Calculated properties

## cubic Sr₂NiO₄ in Fd3̄m
r²SCAN results
cell volume per atom: 15.2 Å³ per atom

## OsAl2 in I4/mmm
r²SCAN results
cell volume per atom: 13.8 Å³ per atom

## Sc₀.₂₃₃Ca₀.₇₆₇S in Fm3̄m, disordered solid solution
r²SCAN results
cell volume per atom: 21.6 Å³ per atom

## orthorhombic Ba₂SrIr in Cmmm
r²SCAN+rVV10 results
cell volume per atom: 46.8 Å³ per atom

## Nb₂.₂₅Ti₀.₇₅Se₄ in P6₃/m, disordered solid solution
r²SCAN results
cell volume per atom: 22.0 Å³ per atom

## tetragonal Sr₆Cu₃N₅ in P4₂mc
r²SCAN results
cell volume per atom: 19.5 Å³ per atom
observed: volume = 19.63 Å³/atom (diffraction)

## cubic perovskite strontium metasilicate
r²SCAN results
cell volume per atom: 9.8 Å³ per atom
observed: SrSiO3 (C2/c): volume = 14.87 Å³/atom (293 K, diffraction)

## rhombohedral Sc₂MgO in R3̄m
r²SCAN results
cell volume per atom: 17.2 Å³ per atom

## LaPd₂GaSb in P4/nmm, disordered solid solution
r²SCAN results
cell volume per atom: 21.3 Å³ per atom

## SrNb6O16 in Amm2
r²SCAN results
cell volume per atom: 12.9 Å³ per atom

## trigonal NiTeS in P3m1
r²SCAN+rVV10 results
cell volume per atom: 18.6 Å³ per atom

## orthorhombic Y₃C in Immm
r²SCAN+rVV10 results
cell volume per atom: 25.8 Å³ per atom

## monoclinic Tl₃TeCl₇ in Cm
r²SCAN+rVV10 results
cell volume per atom: 32.1 Å³ per atom

## Ag2Al2Se3S in C2
r²SCAN results
cell volume per atom: 23.7 Å³ per atom

## triclinic RbReH₂Cl₈ in P1̄
r²SCAN+rVV10 results
cell volume per atom: 25.1 Å³ per atom

## trigonal Ba₃TiSn₂O₉ in P3̄m1
r²SCAN results
cell volume per atom: 13.6 Å³ per atom